Calculated properties

## CsRbHg2Bi2 [P4mm]
r2SCAN results
lowest zone-centre optic mode frequency (negative when imaginary): 35.83 cm^-1

## Mn2CoGe [F-43m], -3% biaxial strain in the (001) plane, other dimensions held
r2SCAN results
remark: doubtful: the run may have ended in a false, metastable or unconverged electronic or spin state
lowest zone-centre optic mode frequency (negative when imaginary): 181.7 cm^-1

## MgCuAl [Imma], at 5 GPa
PBEsol results
lowest zone-centre optic mode frequency (negative when imaginary): 102.1 cm^-1

## fluorite-type SrCl₂ [Fm3̄m], -1.2% (111) biaxial strain
r2SCAN results
lowest zone-centre optic mode frequency (negative when imaginary): 135.7 cm^-1
direction-averaged lattice contribution to the thermal conductivity at 300 K: 2.995 W/m-K
κL (⊥ c, 300 K): 3.031 W/m-K
κL along the c axis at 300 K: 2.925 W/m-K
average lattice thermal conductivity of the isotopically pure crystal at 300 K: 3.018 W/m-K
expt.: unstrained SrCl2 (Fm-3m): thermal conductivity 2.2074 W/(m K) (ceramic, 299.01 K, hot pressed with 3 vol% TiO2, corrected for TiO2 and radiation, radial heat flow), thermal conductivity 2.3 W/(m K) (300 K)

## Ga₄Te₃Se [Pm], under +3% shear between [100] and [010]
rVV10 results
lowest zone-centre optic mode frequency (negative when imaginary): 44.94 cm^-1

## PtLi₂O₃ [C2/m]
SevenNet-l3i5 (machine-learned potential) results
lowest zone-centre optic mode frequency (negative when imaginary): 127.8 cm^-1

## Be₂Si₂Bi₃Sb [C2]
r2SCAN results
lowest zone-centre optic mode frequency (negative when imaginary): 60.58 cm^-1

## Sn₂HfS₄Se₂ [P3̄m1]
rev-vdW-DF2 results
lowest zone-centre optic mode frequency (negative when imaginary): 21.90 cm^-1

## CaBa₂SbBr₂Cl [P4/mmm]
HISS results
lowest zone-centre optic mode frequency (negative when imaginary): -62.77 cm^-1

## Hf2WPd [P4/mmm], +3% uniaxial strain along [110]
r2SCAN results
lowest zone-centre optic mode frequency (negative when imaginary): 83.67 cm^-1

## Mg₂Cd₂SSe₃ [P3m1]
SevenNet-0 (machine-learned potential) results
lowest zone-centre optic mode frequency (negative when imaginary): 33.50 cm^-1

## ZnBaBO₃F [P6̄]
PBEsol results
lowest zone-centre optic mode frequency (negative when imaginary): 113.4 cm^-1
average ε∞: 3.125
static refractive index n(0) averaged over directions: 1.768
ne − no: -0.050

## Ru₃Zr₂Hf [P4/mmm], uniaxial strain ∥ [001]: -4.5%
MACE-MPA-0 (machine-learned potential) results
lowest zone-centre optic mode frequency (negative when imaginary): 70.59 cm^-1

## orthorhombic tridymite (SiO₂) [C222₁], -0.5% (001) biaxial strain
PBEsol results
lowest zone-centre optic mode frequency (negative when imaginary): 39.68 cm^-1

## Zn₃Mg₂O₅ [R3m]
r2SCAN results
lowest zone-centre optic mode frequency (negative when imaginary): 63.55 cm^-1
average ε∞: 3.636
static refractive index n(0) averaged over directions: 1.907

## YLiTe₂ [P3m1]
PET-OMat-S (machine-learned potential) results
lowest zone-centre optic mode frequency (negative when imaginary): 71.15 cm^-1

## AlTa₂C MAX phase
HSE03 results
lowest zone-centre optic mode frequency (negative when imaginary): 65.24 cm^-1

## RuHfY₄ [P4/mmm]
PET-MAD-S 1.6 (machine-learned potential) results
lowest zone-centre optic mode frequency (negative when imaginary): 38.96 cm^-1

## RuScBa₂O₆ [Fm3̄m]
MACE-MPA-0 (machine-learned potential) results
remark: not the ground state
lowest zone-centre optic mode frequency (negative when imaginary): 111.1 cm^-1

## Ga₄NAs₂Sb [I4̄2m]
PET-OMat-S (machine-learned potential) results
lowest zone-centre optic mode frequency (negative when imaginary): 80.00 cm^-1
direction-averaged lattice contribution to the thermal conductivity at 300 K: 16.76 W/m-K
κL (⊥ c, 300 K): 17.41 W/m-K
κL along the c axis at 300 K: 15.46 W/m-K
average lattice thermal conductivity of the isotopically pure crystal at 300 K: 17.09 W/m-K

## VMnGa [I4mm]
PET-OMat-S (machine-learned potential) results
lowest zone-centre optic mode frequency (negative when imaginary): 182.0 cm^-1

## BiSnIn₂Ni [P3m1]
HSE06 results
lowest zone-centre optic mode frequency (negative when imaginary): 54.54 cm^-1

## MoTi₂Hf [Immm]
HSE06 results
lowest zone-centre optic mode frequency (negative when imaginary): 104.3 cm^-1

## Sr₄As₂BrI [R3̄m]
HISS results
lowest zone-centre optic mode frequency (negative when imaginary): 33.28 cm^-1